| Compound | Symmetry | System | Method | Remark | Result | measured |
|---|---|---|---|---|---|---|
| tetragonal Sr2BiNbO6 | I4/m, No. 87 | - | DFT-r2SCAN | - | theoretical band gap 2.46 eV | - |
| rhombohedral MoSTe | R3m, No. 160 | - | PBE+D3(BJ) | - | elastic constant C33 68.70 GPa; elastic constant C44 23.66 GPa; Poisson's ratio (Hill average) 0.223 | - |
| orthorhombic ZrSiO4 (zirconium silicate) | Cmmm, No. 65 | at 12 GPa | DFT-PBEsol | without LO-TO splitting | highest zone-center phonon 888 cm⁻¹ | ZrSiO4 (zircon, tetragonal, I41/amd) at ambient pressure: highest zone-centre phonon 1008 cm⁻¹ (Raman spectroscopy) |
| MgSiNSb | P3m1 | - | revPBE | without LO-TO splitting | highest zone-center phonon 823 cm⁻¹ | - |
| orthorhombic Mg2ZrSiO6 | Pmm2, No. 25 | at the lattice parameters of Mg2ZrTiO6 | DFT-PBEsol | - | theoretical band gap 2.64 eV | - |
| orthorhombic Sr2TiPbO6 | Amm2, No. 38 | at 6 GPa | HSEsol | - | theoretical band gap 2.22 eV | - |
| perovskite-type RbNbO3 | Amm2 | -1.5% biaxial strain in the (001) plane | DFT-PBEsol | - | volume 13.2 Å³ per atom | unstrained RbNbO3 (Amm2): volume 13.63 Å³/atom (300 K, diffraction) |
| trigonal ScBAs2 | P3m1, No. 156 | - | DFT-PBEsol | - | theoretical band gap 0.00 eV | - |
| α-lithium nitride | - | (0001) biaxial strain, ε = +1% | DFT-r2SCAN | - | electron effective mass 0.35 electron masses | - |
| rhombohedral ZrTaCSi | R3m, No. 160 | - | DFT-PBE | - | volume 15.1 Å³ per atom | - |
| orthorhombic Cd2Zn2S3Te | Pmmm, No. 47 | at the lattice parameters of Cd2Sn2S3Te | DFT (LDA) | - | theoretical band gap 0.00 eV | - |
| monoclinic CuAlCl4 (cuprous aluminum tetrachloride) | P2/m, No. 10 | uniaxial [100] strain of +2.4%, laterally clamped | DFT (LDA) | doubtful | hole mass (harmonic mean over directions) 4.536 m_e | - |
| PbSi4C5 | I-4 | - | HSE06@PBE | - | theoretical smallest direct gap 3.327 eV | - |
| WMoP2I2 | P-6m2 | - | PBE+D3(BJ) | - | density of states within about 0.2 eV of the Fermi level 0.658 states/eV per atom | - |
| trigonal SrNbBiS6 | P312, No. 149 | - | DFT-r2SCAN | doubtful: it includes the strain energy of another functional's geometry | formation energy -0.81 eV per atom | - |
| hexagonal HfWN2 | P-6m2, No. 187 | at 4 GPa | DFT-PBEsol | - | volume 10.5 Å³ per atom | - |
| Cd5Hg2SeTe6 | Imm2 | - | DFT-r2SCAN | - | hole mass (harmonic mean over directions) 0.141 m_e | - |
| monoclinic P4S3Se3 | Cm, No. 8 | (001) biaxial strain, ε = -2.4% | PBE+D3(BJ) | - | volume 19.1 Å³ per atom | - |
| monoclinic OsRuAs4 | P2/m, No. 10 | +0.75% axial strain in the [001] direction | GW (G₀W₀@PBE) | - | theoretical smallest direct gap 1.188 eV | - |
| tetragonal LiBiGe2O6 | P4/mmm, No. 123 | - | DFT-PBE | - | electron effective mass 0.21 electron masses | - |
| rock-salt TlBr | Fm-3m | on the lattice of TlI | DFT-PBEsol | - | electron effective mass 0.35 electron masses | unstrained TlBr (Pm-3m): electron mass 0.52 m_e (polaron mass, low temperature, cyclotron resonance) |
| orthorhombic ScHf2NbO8 | Cmm2, No. 35 | - | DFT-r2SCAN | doubtful: it includes the strain energy of another functional's geometry | formation energy -3.56 eV per atom | - |
| tetragonal MoAl2 | I4/mmm, No. 139 | - | PET-OMat-S (machine-learned potential) | - | volume 15.4 Å³ per atom | - |
| B20 cobalt monogermanide | - | at 8 GPa | DFT-PBEsol | without LO-TO splitting | highest zone-center phonon 318 cm⁻¹ | - |
| K3Cl2Br | P-3m1 | -2% biaxial strain in the (0001) plane | LDA (VWN) | - | electron effective mass 0.37 electron masses | - |
| galena (PbS) | Fm-3m | +1.2% uniaxial strain along [111] | GW (G₀W₀@PBE) | - | theoretical smallest direct gap 0.825 eV | unstrained PbS (rocksalt, Fm-3m): smallest direct gap 0.41 eV (300 K, direct) |
| cubic Cs2AgSbF6 | Fm-3m, No. 225 | - | DFT-PBEsol | without LO-TO splitting | highest zone-center phonon 434 cm⁻¹ | - |
| trigonal Mo2Se3Te | P3m1, No. 156 | (0001) biaxial strain, ε = +1.5% | PBE+D3(BJ) | - | volume 21.3 Å³ per atom | - |
| orthorhombic WMoO4 | Pnc2, No. 30 | - | DFT-PBEsol | - | volume 10.8 Å³ per atom | - |
| CdSnO3 | C2/m | - | MACE-MPA-0 (machine-learned potential) | - | volume 14.5 Å³ per atom | - |
| rhombohedral Bi3SbTe6 | R3m, No. 160 | (0001) biaxial strain, ε = -0.8% | r2SCAN+D4 | - | theoretical band gap 0.40 eV | - |
| MgLa2Ni2 | P4/mbm | +2% biaxial strain in the (001) plane | DFT-r2SCAN | doubtful | density of states within about 0.2 eV of the Fermi level 0.795 states/eV per atom | - |